Computed values

With r2SCAN+U, we obtain for Mn₅O₁₆Pb₃V₂ (P-3m1) (remark: the magnetic order is undecided) a total magnetic moment per atom of 0.73 μ_B/atom.
Calculations on MnO₂ (P2/m) (compare: structure) with PBEsol against the same structure yield a PBEsol energy relative to the lower-energy structure in its trial report of 46 meV/atom.
With HSE06 hybrid DFT, we obtain for Li₃O₄V (I-42m) a calculated E_gap of 5.74 eV. Measurements on Li3O4V (Pmn21) find an optical gap of 3.87 eV (single crystal, UV-visible transmission edge).
Calculations on EuNaNbO₅Rb (P4/nmm) with r2SCAN meta-GGA yield a mean atomic volume of 15.0 Å^3/atom.
With r2SCAN meta-GGA, we obtain for Ni₂ScSn₂Zr (R3m) a total magnetic moment per atom of 0.00 μ_B/atom.
Calculations on MgSe (I-43m) with r2SCAN+rVV10 yield a formation energy from the elements of -1.30 eV/atom. Measurements on MgSe (Fm-3m) find a formation enthalpy of -293 kJ/mol (powder, tabulated experimental enthalpy).
With DFT (PBE), we obtain for CH₂O₂ (Pna2₁) a formation energy from the elements of -0.91 eV/atom.
With r2SCAN+rVV10, we obtain for Pb₃SeTe₂ (P-3m1) a total magnetic moment per atom of 0.00 μ_B/atom.